First-principles data

Formula, Symmetry, Case, Theory, Remark, Calculated Eg [eV], expt.
HfO8Si3, C2, -, DFT (PBE), -, 5.10, -
Ba3HfO9Ti2, P4/mmm, at 15 gigapascals, HSE06 hybrid DFT, -, 3.35, -
AlAs6In5, P-4m2, -, HSE06 hybrid DFT, -, 0.80, -
O4TaW, I-4m2, at 12 gigapascals, DFT (PBE), -, 0.00, -
ordered ZrS0.75Se1.25, P3m1, -, DFT-LDA, -, 0.00, -
Ta2Ir3Pt3B2, P4mm, -, DFT (PBE), -, 0.00, -
FeSi-type RuSi, P213, "biaxial ε∥ = -0.75%, (001) plane", PBE0, "doubtful: the step to a band edge, which was taken from another method's bands, may not hold here", 1.39, unstrained RuSi (P213): band gap = 0.31 eV (activated resistivity)
Pb3S2Se, I4/mmm, "+2.4% biaxial strain in the (001) plane, other dimensions held", HSE06@PBE, -, 0.92, -
Si2GeO6, C2, -, GW (G0W0@PBE), -, 7.94, -
SnSi3C4, P-43m, -1.2% uniaxial strain along [111], r2SCAN meta-GGA, -, 2.00, -
Cr3Mo4N8Ti, P3m1, -, LDA (VWN), -, 0.00, -
Co3Ge2Ni5Si2, P3m1, cell parameters taken from Pt3Ni5Ge2Si2, r2SCAN meta-GGA, -, 0.00, -
Ta3WMo4N4, P4mm, "+1.5% biaxial strain in the (001) plane, other dimensions held", DFT (PBEsol), -, 0.00, -
layered perovskite Li2O7SrTa2, I4/mmm, -1.5% strain applied along the [001] axis, HSE06@PBE, -, 3.99, "unstrained Li2O7SrTa2 (I4/mmm): band gap = 3.9 eV (powder, diffuse reflectance)"
Cl3Sb, R-3, at 1 gigapascals, GW (G0W0@PBE), -, 4.98, -
Ga4Ni3, C2/m, strained +3% in shear between [010] and [100], DFT-LDA, -, 0.00, -
WMo2CrN4, P-3m1, -, WC, -, 0.00, -
AgAl3, I4/mmm, -, SCAN, -, 0.00, -
Ge2HfN4, P21/m, -, HSE06@PBE, -, 3.09, -
C3Si2, I-4m2, -1.2% strain applied along the [001] axis, DFT-LDA, -, 1.23, -
AlAs2Ga3P2, Pmm2, +1% strain applied along the [001] axis, HSE06@PBE, -, 1.82, -
Al2O3, R-3, +2% uniaxial strain along [0001], HSE06 hybrid DFT, -, 7.61, unstrained Al2O3 (R-3c): band gap = 9.6 eV (XPS valence edge plus core-level electron energy loss onset)
CrAlBr6, -, "sheet, on the lattice of CrFeBr6", HSE06 hybrid DFT, -, 3.34, -
anatase-type ZrO2, I41/amd, "-3% biaxial strain in the (110) plane, other dimensions held", GW (G0W0@PBE), -, 5.73, ZrO2 (phase not stated): band gap = 5.8 eV (gate oxide)